Computed values

1. B2NP in P3m1, (11-20) slab, film thickness 4.3 Å: HSE06@PBE VBM depth below vacuum 5.87 eV
2. AlScN2 in Cm, titanium dopant on a scandium site (site 3 of 3), site fraction 1/6: r2SCAN meta-GGA substitutional energy 1.22 eV
3. beta-silver telluride in P21/c, (001) slab, film thickness 11.6 Å: r2SCAN+D3(BJ) (remark: doubtful: it includes the strain energy of another functional's geometry) surface energy σ 0.61 J/m^2
4. GaIn3P3As in R3m, neutral phosphorus antisite on the gallium site, relative to the pure elements, supercell of 32 atoms: DFT (PBEsol) formation energy E_f 2.01 eV
5. SrPt2 in Fd-3m, Ta substituting for Sr, 1 in 8: r2SCAN meta-GGA substitutional energy 3.54 eV
6. quaternary Heusler CoFeRuSi: DFT-LDA lattice parameter a 5.664 Å, ρ 8.918 g/cm3, ⟨d_NN⟩ 2.452 Å, shortest interatomic distance d_min 2.452 Å; vs expt.: a = 5.77 Å (powder X-ray diffraction)
7. In4PAs2Sb in Pm, neutral Sb-on-In antisite (next to 1 As, 1 P and 2 Sb), 32-atom cell, from the pure elements: DFT (PBEsol) (remark: doubtful) formation energy E_f 1.43 eV
8. L10 FePt in P4/mmm: DFT-LDA near-Fermi-level density of states (DOS, window half-width ≈ 0.2 eV) 0.736 states/eV per atom, average band velocity magnitude at E_F 4.573 10⁵ m/s, spin polarization ratio near the Fermi energy -23.73 %, maximum atom-resolved spin moment 2.738 μ_B; vs expt.: ordered moment = 2.8 μB (for Fe, by neutron diffraction, on a bulk sample)
9. NiTiSi2 in Pmmn: DFT (PBEsol) average volume per atom 13.0 Å³ per atom
10. Lu3ScS4 in Pm-3m: MACE-MPA-0 (machine-learned potential) average volume per atom 19.3 Å³ per atom
11. H4PF in P63mc, oxygen dopant on a fluorine site, site fraction 1/6: DFT-LDA (remark: doubtful: it includes the strain energy of another functional's geometry) substitutional energy 2.05 eV
12. Ta2Br5Cl3 in Cm: PBE+D3(BJ) conduction-band effective mass 1.80 m_0
13. MoTi in Cmmm, (100) slab, film thickness 11.1 Å: optB86b-vdW vacuum work function 3.89 eV
14. Bh-ordered PtCo, (11-20) slab, film thickness 9.4 Å: DFT (PBEsol) near-Fermi-level density of states (DOS, window half-width ≈ 0.2 eV) 1.280 states/eV per atom, spin polarization ratio near the Fermi energy -70.32 %, maximum atom-resolved spin moment 2.011 μ_B
15. niobium arsenide (NbAs) in I41md, (110) slab, film thickness 6.1 Å: DFT (PBEsol) vacuum work function 3.90 eV
16. KHg2 in Imma, (110) surface, 9.0 Å film: DFT (PBE) (remark: doubtful) near-Fermi-level density of states (DOS, window half-width ≈ 0.2 eV) 0.413 states/eV per atom